Calculated properties

Within sX-LDA, InBiS3 [C2/m] is found to have a calculated E_gap of 1.67 eV. In experiments on InBiS3 (Pnma), the band gap is 1.3 eV (film, 500 nm, optical absorption).